r2SCAN predicts that OsNaO₃ [R3̄] (without spin polarization) has a theoretical energy gap of 0.00 eV. When OsNaO3 (Pnma) is measured, the band gap is 0.1 eV (extrapolated to 0 K, by optical conductivity).